formula & symmetry & system & functional & remark & result & observed \\
\hline
LiSrLaSn3O9 & P3m1 & - & DFT (PBEsol) & doubtful: it includes the strain energy of another functional's geometry & enthalpy of formation -2.1 eV atom⁻¹ & - \\
hexagonal WMoP2I2 & P-6m2 & - & DFT (PBE) & - & mean density of states in a window of roughly ±0.2 eV centred on EF 0.628 states/eV per atom & - \\
rhombohedral NbCu & R-3m & - & PET-OMat-S (machine-learned potential) & - & lowest zone-centre optic mode frequency (negative when imaginary) 103.5 cm⁻¹ & - \\
monoclinic HfZr6TiN8 & P2/m & - & r2SCAN meta-GGA & - & mean density of states in a window of roughly ±0.4 eV centred on EF 0.331 states/eV per atom & - \\
trigonal SnSi5C6 & P3m1 & -2.4% biaxial strain in the (0001) plane, other dimensions held & DFT (PBEsol) & - & elastic strain energy 22.97 meV per atom; half-trace of the in-plane stress tensor (compression negative) -14.28 GPa & - \\
cubic Y3InC & Pm-3m & +2.4% biaxial strain in the (110) plane & r2SCAN meta-GGA & without LO-TO splitting & highest optical phonon frequency at Γ 347 cm⁻¹ & - \\
cubic LuIn3 & Pm-3m & - & DFT (PBE) & doubtful & mean density of states in a window of roughly ±0.2 eV centred on EF 0.413 states/eV per atom & - \\
Ca2WTeO8 & I-4 & -3% biaxial strain in the (100) plane & r2SCAN meta-GGA & - & conduction-band effective mass 1.18 m0 & - \\
tetragonal Sr2ZrSnO6 & P4/m & - & DFT (PBEsol) & - & enthalpy of formation -2.9 eV atom⁻¹ & - \\
monoclinic TaMo3S6Se2 & Pm & -1% biaxial strain in the (001) plane & PBE+D3(BJ) & - & cell length a 5.524 Å; b-axis length 3.190 Å; unit-cell edge length c 12.19 Å; ρ_calc 6.330 g/cm³; mean distance to the closest neighbouring atom 2.426 Å; minimum first-shell distance around Ta 2.426 Å & - \\
monoclinic AuCu3Sn4 & P2/m & +3% uniaxial strain along [100] & PW91 & doubtful: the k-mesh, or the interpolation on it, may be too coarse & mean density of states in a window of roughly ±0.2 eV centred on EF 0.335 states/eV per atom & - \\
tetragonal AlPO4 & I-4 & - & GW (G0W0 from PBE) & - & calculated minimum direct band gap 8.851 eV & - \\
WSSe & - & two-dimensional (2D) nanosheet, +2% biaxial strain in its plane & DFT (PBEsol) & doubtful & VBM depth below vacuum 5.8 eV & - \\
monoclinic InGa3O6 & Cm & at 6 GPa & DFT (PBE) & - & calculated band-gap energy 2.1 eV & (In0.25Ga0.75)2O3 (alloy): band gap = 4.55 eV (PLD film) \\
2H-GaP & - & - & GW (G0W0 from PBE) & - & calculated band-gap energy 2.0 eV & GaP (P63mc): band gap = 2.19 eV (nanostructure, film, 10 K, photoluminescence excitation) \\
tetragonal Hf2Si2PI & P4mm & - & DFT (PBE) & - & cell length a 3.583 Å; unit-cell edge length c 9.365 Å; ρ_calc 7.888 g/cm³; mean distance to the closest neighbouring atom 2.685 Å & - \\
MoSi2-type Ti2Pd & I4/mmm & - & DFT-LDA & - & volume per atom 15 Å³/atom & volume = 16.00 Å³/atom (diffraction) \\
cubic perovskite SrCoO3 & - & -1% biaxial strain in the (111) plane & DFT (PBEsol) & - & volume per atom 11 Å³/atom & unstrained SrCoO3 (Pm-3m): volume = 11.23 Å³/atom (diffraction) \\
monoclinic Ba6ZnV2O12 & C2/m & - & PBE+U & - & volume per atom 16 Å³/atom & - \\
Ga2AlN3 & P3m1 & +1% biaxial strain in the (0001) plane & DFT (PBE) & - & volume per atom 12 Å³/atom & - \\
corundum-type Ga2O3 & - & -2% uniaxial strain along [0001] & DFT-LDA & - & volume per atom 9 Å³/atom & unstrained Ga2O3 (C2/m): volume = 10.44 Å³/atom (273 K, diffraction) \\
orthorhombic BaSrTi2O6 & Amm2 & +1% biaxial strain in the (001) plane & DFT (PBEsol) & - & cell length a 7.927 Å; b-axis length 5.637 Å; unit-cell edge length c 5.561 Å; ρ_calc 5.569 g/cm³; mean distance to the closest neighbouring atom 2.070 Å; minimum first-shell distance around Sr 2.669 Å & - \\
cubic HfC & Fm-3m & on the lattice of TaC & DFT (PBE) & without LO-TO splitting & highest optical phonon frequency at Γ 531 cm⁻¹ & - \\
cubic La3Pt3Bi4 & I-43d & - & PET-MAD-S 1.6 (machine-learned potential) & - & enthalpy of formation -1.0 eV atom⁻¹ & - \\
hexagonal ScN & P63/mmc & - & PBE0 & - & calculated minimum direct band gap 2.952 eV & ScN (rock-salt, Fm-3m): smallest direct gap = 2.1 eV \\
Rb5Sr2Bi3 & I4/mmm & - & r2SCAN meta-GGA & - & volume per atom 48 Å³/atom & - \\
Sn2Si7C & P1 & +2.4% biaxial strain in the (001) plane & r2SCAN meta-GGA & - & longest Si–X distance (X = first-shell neighbor) 2.611 Å; strain perpendicular to the (001) plane -0.957 % & - \\
rhombohedral FeZrO3 & R3c & - & SevenNet-0 (machine-learned potential) & without LO-TO splitting & highest optical phonon frequency at Γ 644 cm⁻¹ & - \\
SnO2 & - & sheet, +2% uniaxial strain in its plane, at right angles to a shortest lattice vector, other dimensions held & rSCAN & - & VBM depth below vacuum 8.7 eV & - \\
WC-type NbN & P-6m2 & - & DFT (PBE) & - & lowest zone-centre optic mode frequency (negative when imaginary) 505.2 cm⁻¹ & - \\
TaVMoO8 & Cm & -3% biaxial strain in the (100) plane & r2SCAN meta-GGA & - & longest Mo–X distance (X = first-shell neighbor) 2.113 Å; strain perpendicular to the (100) plane 2.333 % & - \\
trigonal ZrSn3Se5Te3 & P3m1 & - & rev-vdW-DF2 & - & enthalpy of formation -0.5 eV atom⁻¹ & - \\